{"compound": "anti-NiAs-type NbN", "method": "DFT (PBEsol)", "DOS near EF (about ±0.2 eV) [states/eV per atom]": 0.202, "avg. Fermi velocity vF [10⁵ m/s]": 4.742, "total energy with respect to the NaCl-type structure [meV atom⁻¹]": -151.2}
{"compound": "Sc₂LaS₄I", "space_group": "P4/mmm, tetragonal", "method": "DFT (PBEsol)", "elastic-constant Debye temperature TD [K]": 224.8}
{"compound": "alpha-Ta₅Si₃", "method": "PET-OMat-S (machine-learned potential)", "mean atomic volume [Å^3/atom]": 16.0, "experiment": "volume = 15.76 Å³/atom (diffraction)"}
{"compound": "AlGa₅N₆", "space_group": "Cm, monoclinic", "system": "ε_biax = +3% in the (001) plane", "method": "DFT (PBE)", "a [Å]": 12.16, "lattice parameter b [Å]": 3.299, "cell length c [Å]": 7.471, "ρ [g/cm^3]": 5.291, "mean distance to the closest neighbouring atom [Å]": 1.964, "distance from aluminum to the closest atom in its first coordination shell [Å]": 1.905}
{"compound": "CaLiN", "space_group": "Pnma, orthorhombic", "system": "ε_biax = +2% in the (001) plane", "method": "vdW-DF", "theoretical band gap [eV]": 1.45}
{"compound": "ordered Sc₀.₇₅Al₀.₂₅N", "space_group": "Cmmm, orthorhombic", "system": "-1% uniaxial strain parallel to [001]", "method": "r2SCAN meta-GGA", "theoretical band gap [eV]": 0.67}
{"compound": "PbZrS", "space_group": "P4/nmm, tetragonal", "system": "at 1 gigapascals", "method": "DFT (PBE)", "mean atomic volume [Å^3/atom]": 22.4}
{"compound": "sulvanite-type TaCu₃S₄", "method": "DFT (PBE)", "remark": "without LO-TO splitting", "maximum zone-center phonon frequency (no LO-TO splitting) [cm-1]": 408, "experiment": "TaCu3S4 (P-43m): highest zone-centre phonon = 413 cm⁻¹ (nanostructure, Raman)"}
{"compound": "HfSn₂GeP₄", "space_group": "Cm, monoclinic", "method": "r2SCAN meta-GGA", "heat of formation [eV per atom]": -0.10}
{"compound": "NbVSi₄", "space_group": "C2/m, monoclinic", "method": "DFT (PBEsol)", "mean atomic volume [Å^3/atom]": 13.5}
{"compound": "B6N5P", "space_group": "R32", "method": "GFN1-xTB (tight binding)", "mean atomic volume [Å^3/atom]": 10.2}
{"compound": "PtFe₃Li₃O₈", "space_group": "R3̄m, rhombohedral", "method": "r2SCAN meta-GGA", "remark": "not the ground state", "mean atomic volume [Å^3/atom]": 9.9}
{"compound": "ordered Cd₀.₂Zn₀.₈S₀.₂Se₀.₈", "space_group": "R3m, rhombohedral", "method": "DFT (PBE)", "heat of formation [eV per atom]": -0.68}
{"compound": "SnGeO4", "space_group": "P2/c", "system": "-2.4% biaxial strain in the (100) plane", "method": "r2SCAN meta-GGA", "static k value": 12.8}
{"compound": "SnGe", "space_group": "P63/mmc", "method": "WC", "avg. Fermi velocity vF [10⁵ m/s]": 9.285, "Hill shear modulus [GPa]": 16.69, "Hill-averaged Young's modulus [GPa]": 45.40, "energy relative to the P3m1 phase [meV atom⁻¹]": 77.89, "Poisson's ratio νH in the Hill approximation": 0.360, "polycrystalline P-wave velocity [km/s]": 3.430}
{"compound": "LiKTa2O6", "space_group": "R3", "method": "SevenNet-0+D3(BJ) (machine-learned potential)", "mean atomic volume [Å^3/atom]": 12.3}
{"compound": "CoGe₂", "space_group": "Cmce, orthorhombic", "method": "DFT (PBEsol)", "mean atomic volume [Å^3/atom]": 14.0}
{"compound": "rorisite (CaFCl)", "method": "PET-MAD-S 1.6+D3(BJ) (machine-learned potential)", "mean atomic volume [Å^3/atom]": 16.8, "experiment": "volume = 17.23 Å³/atom (diffraction)"}
{"compound": "HfZr₂S₆", "space_group": "P3̄m1, trigonal", "method": "SevenNet-0 (machine-learned potential)", "remark": "doubtful: the cell is unstable against strain in DFT", "Hill shear modulus [GPa]": 27.90, "Hill-averaged Young's modulus [GPa]": 78.00, "elastic stiffness c11 [GPa]": 162.5, "elastic stiffness c12 [GPa]": 102.8, "elastic stiffness c13 [GPa]": 116.6, "elastic stiffness c33 [GPa]": 149.9}
{"compound": "Zn₂NBr", "space_group": "P3m1, trigonal", "method": "r2SCAN+D4", "theoretical direct band gap [eV]": 0.436, "experiment": "Zn2NBr (Pna21): band gap = 3.28 eV"}
{"compound": "ordered MgS₀.₅Se₀.₅", "space_group": "P4̄m2, tetragonal", "method": "HSE06 hybrid DFT", "theoretical direct band gap [eV]": 3.851}
{"compound": "Hf2Zr2NbN5", "space_group": "Cm", "method": "DFT-LDA", "mean atomic volume [Å^3/atom]": 11.2}
{"compound": "Mg₃As₂", "space_group": "Pn3̄m, cubic", "system": "ε_biax = +2.4% in the (001) plane", "method": "DFT (PBEsol)", "remark": "without LO-TO splitting", "maximum zone-center phonon frequency (no LO-TO splitting) [cm-1]": 356}
{"compound": "InKClBr", "space_group": "P4mm, tetragonal", "method": "DFT-LDA", "theoretical direct band gap [eV]": 2.655}